Simulation summary

Compound, Space group, Case, Theory, Ionisation energy by HSE06 [eV], Electron affinity by HSE06 [eV], experiment
PbCu2GeS4, P3121, "(0001) surface, against: CdTe", "HSE06, with the vacuum from r²SCAN+rVV10", 5.12, 3.09, -
AlSb, F-43m, (110) surface, "HSE06, with the vacuum from r²SCAN+rVV10", 5.21, 3.45, "ionisation energy 5.22 eV ((110) face), electron affinity 3.6 eV ((110) face, photoelectric threshold minus the band gap)"